Simulation summary

- α-SnO, started as Cmce: vdW-DF formation energy -1.44 eV per atom [experiment: formation enthalpy = -285.8 kJ/mol, or -1.481 eV/atom (298 K, Barin thermochemical tables)]
- Ni2PtIrSi4 (space group Pm): RPBE density of states within about 0.2 eV of the Fermi energy 0.282 states/eV per atom
- MgHgPtGd (space group F-43m), on the lattice of GdPtHgCd: PBEsol+U density of states within about 0.2 eV of the Fermi energy 0.569 states/eV per atom, mean Fermi speed 6.922 10⁵ m/s, spin polarisation in the vicinity of the Fermi level 1.46 %, maximum atom-resolved spin moment 7.082 Bohr magnetons
- CuTe2Cl, 2D form, +1.2% biaxial strain in its plane: PBEsol ionisation energy 5.13 eV
- NiCo5Fe6 (space group Cmmm), -0.5% biaxial strain in the (001) plane: CHGNet 0.3.0 (machine-learned potential) (remark: doubtful: it relaxed to a cell whose proportions differ from the given one's by over 8%) average volume per atom 11.4 Å3/atom
- LuAlO3 (space group P-3m1): PBE directionally averaged hole effective mass (harmonic mean) 0.980 mₑ
- Ta2Mo2Ge3Si5 (space group Amm2): r²SCAN formation energy -0.26 eV per atom
- MoReS4, sheet: PBE density of states within about 0.2 eV of the Fermi energy 0.484 states/eV per atom
- HfSiC2 (space group R3m): r²SCAN (remark: doubtful: the cell is unstable against strain in DFT) elastic tensor component C44 2.79 GPa, isotropic Poisson ratio (VRH) 0.398
- tetragonal YOCl (space group P4/nmm): PBE electron band mass 0.58 mₑ
- Tl2Te5 (space group I4/m): RPBE average volume per atom 43.7 Å3/atom
- NbScC2 (space group R-3m): PBE D(E_F) 0.157 states/eV per atom, mean Fermi speed 5.560 10⁵ m/s
- BaS3 (space group P-421m): PBE formation energy -1.08 eV per atom
- Cd2AsI (space group P3m1): PET-OMat-S+D3(BJ) (machine-learned potential) bulk modulus B 28 GPa
- Lu3Al5VO14 (space group P321): PBE+U formation energy -3.50 eV per atom
- Pd4Se3S5 (space group R3): r²SCAN lattice parameter along the a axis 8.575 Å, c lattice constant 10.43 Å, D_calc 6.173 g/cm³, mean nearest-neighbour distance 2.276 Å, distance from sulfur to the closest atom in its first coordination shell 2.018 Å, longest S bond length in the first coordination shell 2.525 Å